First-principles data

In the lab, Ga2Se3 (Cc) shows a bulk modulus of 51 GPa (powder, high-pressure X-ray diffraction).
Q: What does r²SCAN+rVV10 give for Ga2Se3 (R-3m)?
A: The K_0 is 41 GPa.

Q: What does DFT-r2SCAN give for the (0 0 1) surface plane of CuAs₂O₆ (C2/m)?
A: The γ_surf is 0.7 J m⁻².